compound & symmetry & case & functional & remark & result & lab value \\
\hline
MoPt2-type VPt$_{2}$ & Immm & - & SCAN & - & mean density of states in a window of roughly ±0.2 eV centred on E$_{F}$ 0.626 states/eV per atom; Fermi velocity averaged over the Fermi surface 5.062 10⁵ m/s & - \\
Nb$_{3}$CoNi$_{4}$Si$_{4}$ & Pm & - & PBE & doubtful: it includes the strain energy of another functional's geometry & ΔE$_{f}$ -0.60 eV/atom & - \\
InGa$_{5}$Al$_{2}$N$_{8}$ & Cm & - & PBE & - & mean atomic volume 12.0 Å³/atom & - \\
Pd$_{2}$MnNiO$_{4}$ & C2/m & - & r2SCAN & - & theoretical electronic band gap 0.00 eV & - \\
AuCl & P4$_{2}$/ncm & - & r²SCAN+D3(BJ) & - & bulk modulus K 20 GPa & - \\
Bi$_{2}$O$_{2}$Se & I4/mmm & under uniaxial strain of -0.8% in the [001] direction & PET-OMat-S+D3(BJ) (machine-learned potential) & without LO-TO splitting & top zone-centre optical mode 433 cm^-1 & - \\
WMoSe$_{2}$Te$_{2}$ & P$\bar{6}$m2 & - & rev-vdW-DF2 & - & lowest zone-centre optic mode frequency (negative when imaginary) 23.97 cm^-1 & - \\
In3AlSb4 & R3m & - & WC & - & ΔE$_{f}$ -0.07 eV/atom & - \\
vacancy-ordered double perovskite Cs$_{2}$SnI$_{6}$ & - & uniaxially strained by -2.25% along [111], zero transverse strain & PBE & - & theoretical direct band gap 0.193 eV & - \\
cubic perovskite KMnF3 & Pm-3m & - & PBEsol & - & a 4.160 Å; mass per unit volume 3.483 g/cc; mean distance to the closest neighbouring atom 2.253 Å & a = 4.189 Å (298 K, diffraction), density 3.395 g/cm³ (perovskite, pycnometry) \\
InSbTe$_{2}$ & I4/mcm & - & PET-MAD-S 1.6 (machine-learned potential) & - & mean atomic volume 33.8 Å³/atom & - \\
Ta2O5 & Cm & - & PBEsol & - & effective mass of electrons 2.28 m₀ & - \\
CSi$_{7}$ & Amm2 & - & r2SCAN & - & mean density of states in a window of roughly ±0.2 eV centred on E$_{F}$ 0.056 states/eV per atom & - \\
ordered AlP$_{0.75}$As$_{0.25}$ & Cm & - & GFN1-xTB (tight binding) & without LO-TO splitting & top zone-centre optical mode 395 cm^-1 & - \\
Pt7NiGe4Si4 & Pm & - & AM05 & - & mean density of states in a window of roughly ±0.4 eV centred on E$_{F}$ 0.287 states/eV per atom & - \\
BeCd$_{3}$Se$_{2}$Te$_{2}$ & P3m1 & - & PBE & - & lowest zone-centre optic mode frequency (negative when imaginary) 21.68 cm^-1 & - \\
ordered MgS$_{0.5}$Se$_{0.5}$ & R$\bar{3}$m & -1.2% isotropic strain within the (11$\bar{2}$0) plane & PET-OMat-S (machine-learned potential) & without LO-TO splitting & top zone-centre optical mode 341 cm^-1 & - \\
NbSiC2 & P3m1 & - & PBEsol & - & mean density of states in a window of roughly ±0.4 eV centred on E$_{F}$ 0.284 states/eV per atom & - \\
GaP & R$\bar{3}$m & - & PBE+D3 & doubtful: it includes the strain energy of another functional's geometry & ΔE$_{f}$ -0.33 eV/atom & GaP (sphalerite, F-43m): formation enthalpy -24.9 kcal/mol (298 K, from cell with black phosphorus, emf) \\
ScYO$_{3}$ & P3m1 & - & PW91 & - & mean atomic volume 12.5 Å³/atom & - \\
B$_{2}$PN & P$\bar{4}$m2 & -2.4% isotropic strain within the (001) plane & PBEsol & doubtful: the gap is so narrow that the bands may be inverted & effective mass of electrons 0.20 m₀ & - \\
In$_{2}$GaAlS$_{6}$ & P$\bar{6}$m2 & - & PBE & - & effective mass of electrons 0.10 m₀ & - \\
rutile GeO$_{2}$ & P4$_{2}$/mnm & - & r2SCAN & - & mean atomic volume 9.3 Å³/atom & volume 9.23 Å³/atom (diffraction) \\
MgBa$_{2}$TeO$_{6}$ & Fm$\bar{3}$m & - & PBEsol & doubtful & hole effective mass (harmonic mean over directions) 1.190 m₀ & - \\
Na$_{4}$MgTe$_{2}$Cl$_{2}$ & I4/mmm & - & PBE & - & ⟨ε$_{∞}$⟩ 4.578 & - \\
GeO & - & sheet & LDA & - & electron affinity χ 3.77 eV & - \\
HgZn$_{2}$S$_{3}$ & P3m1 & +0.5% isotropic strain within the (0001) plane & r2SCAN & - & mean atomic volume 21.7 Å³/atom & - \\
Ti3SiO8 & C2/m & - & GW (G₀W₀@PBE) & - & theoretical direct band gap 2.819 eV & - \\
Cd₂AsBr & P3m1 & - & r²SCAN+rVV10 & doubtful: the cell is unstable against strain in DFT & stiffness matrix element C44 4.94 GPa; Poisson's ratio from the Hill-averaged bulk and shear moduli 0.423; polycrystalline longitudinal sound velocity 2.774 km s⁻¹; shear sound speed (polycrystalline) 1.015 km s⁻¹; Debye temperature from elastic constants 109.7 K & - \\
YLuTa$_{2}$O$_{8}$ & C2 & - & PBEsol & - & ΔE$_{f}$ -3.34 eV/atom & - \\
Mg$_{2}$ZnO$_{3}$ & P$\bar{3}$m1 & under uniaxial strain of -1.6% in the [0001] direction & rigid-ion Morse (force field) & - & mean atomic volume 9.3 Å³/atom & - \\
AgMnAlF6 & P42nm & - & r2SCAN & - & total magnetic moment per atom 0.56 Bohr magnetons per atom & - \\